compound; symmetry; system; method; remark; result; observed
Cu3Sn; P63/mmc; -1% biaxial strain in the (0001) plane; PBEsol; doubtful; "D(E) averaged from about 0.2 eV below to about 0.2 eV above EF 0.290 states/eV per atom; strain energy 1.790 meV per atom"; -
Hf2ZrTiN4; P-6m2; -; PBEsol+DMFT; -; "maximum long-time d-shell magnetic moment in the paramagnetic phase 0.039 μ_B; highest instantaneous on-site magnetic moment of the d electrons 1.401 μ_B; quasiparticle mass renormalisation 1.042"; -
Lu3 O4 S3 Sc1; Amm2, No. 38; -; HSE06; -; calculated VBM–CBM gap 3.00 eV; -
C1 Sb1 Sc2; P6_3/mmc, No. 194; -; HSE06; -; ΔEf -0.89 eV atom⁻¹; -
lead selenide; R3m, No. 160; -; PET-MAD-S 1.6 (machine-learned potential); -; wavenumber of the lowest-lying optical phonon at the Brillouin zone centre (negative if imaginary) 18.23 1/cm; -
nitrosyl chloride; P2_1/c, No. 14; -; PET-MAD-S 1.6+D3(BJ) (machine-learned potential); without LO-TO splitting; ω_max(Γ) 2073 1/cm; -
SrAlSi; I41md; -; r2SCAN; -; "volumetric mass density 3.242 g/cm3; average nearest-neighbor distance ⟨dNN⟩ 2.753 Å; unit cell dimension a 4.431 Å; lattice constant c 14.89 Å; avg. NN distance at the Al site (3 neighbors) 2.520 Å"; -
Mg2 Pb3; R-3m, No. 166; -; r2SCAN; -; D(E) averaged from about 0.2 eV below to about 0.2 eV above EF 0.475 states/eV per atom; -
CrB-type YSi; Cmcm; -1.5% biaxial strain in the (100) plane; WC; -; "D(E) averaged from about 0.2 eV below to about 0.2 eV above EF 0.523 states/eV per atom; Fermi velocity averaged over the Fermi surface 4.370 10⁵ m/s"; -
Ge1 Ni1 Pd1; P4/nmm, No. 129; -; r2SCAN; without LO-TO splitting; ω_max(Γ) 291 1/cm; -
As1 Nb1 P1 Ta1; Pmm2, No. 25; -; PBEsol+DMFT; -; calculated VBM–CBM gap 0.00 eV; -
Mg1 Ni1 Sc1; I4mm, No. 107; -; PET-OMat-S (machine-learned potential); -; "Hill shear modulus 29.32 GPa; Hill-averaged Young's modulus 75.75 GPa; C11 107.1 GPa; C12 46.32 GPa; C13 51.21 GPa; C33 60.06 GPa"; -
Ir2 Mg1 Ti1; Fm-3m, No. 225; -; r2SCAN; -; "Poisson's ratio νH in the Hill approximation 0.258; longitudinal wave velocity of the polycrystalline aggregate 5.429 km/s; transverse wave speed cT in a polycrystalline solid 3.099 km/s; Debye temperature ΘD from the average sound velocity 419.7 K"; -
AGSe; P-4m2, No. 115; -; PBEsol; -; "wavenumber of the lowest-lying optical phonon at the Brillouin zone centre (negative if imaginary) 38.35 1/cm; lattice thermal conductivity at room temperature, averaged over x, y and z 1.763 W/(m K); lattice thermal conductivity κ⊥ (normal to c) at room temperature 1.992 W/(m K); lattice thermal conductivity in the c direction at room temperature 1.306 W/(m K); directionally averaged lattice thermal conductivity at room temperature without isotope scattering 1.772 W/(m K)"; "AgGaSe2 (I-42d): thermal conductivity = 1.1 W/(m K) (single crystal, in the basal plane), thermal conductivity = 1 W/(m K) (single crystal, along c); AgGaSe2 (I-42d): thermal conductivity = 1.1 W/(m K) (295 K, earlier value)"
Ca2 N1 Pt1 Zn1; P4/mmm, No. 123; -; HSE06; -; V/N 18.4 Å^3/atom; -
Au3 Ca6 Pd1 Sb2; Immm, No. 71; -; r2SCAN; -; ΔEf -0.93 eV atom⁻¹; -